Crystal; Space group; System; Method; Atomic volume [Å3/atom]; expt.
B3 beryllium sulphide; -; +1.5% (111) biaxial strain; PBEsol; 15; -
LaFeO3; R-3c; -; MACE-MPA-0 (machine-learned potential); 13; LaFeO3 (Pnma): volume 12.14 Å³/atom (275 K, diffraction)
Mo3RuCN; Imm2; under uniaxial strain of -1% in the [100] direction; PBEsol; 12; -
alpha-Sr2VO4; -; -1.5% (001) biaxial strain; r2SCAN; 13; unstrained Sr2VO4 (I4/mmm): volume 13.22 Å³/atom (diffraction)
Nb6Cr2Sn; Imm2; +1.5% (001) biaxial strain; PBEsol; 17; -
Sr2CoAl; R3m; -; PET-OMat-S (machine-learned potential); 32; -
FePt6Zn; P4/mmm; -; MACE-MPA-0 (machine-learned potential); 15; -
CuAs2O4; P42/mbc; -; rev-vdW-DF2; 15; volume 14.69 Å³/atom (diffraction)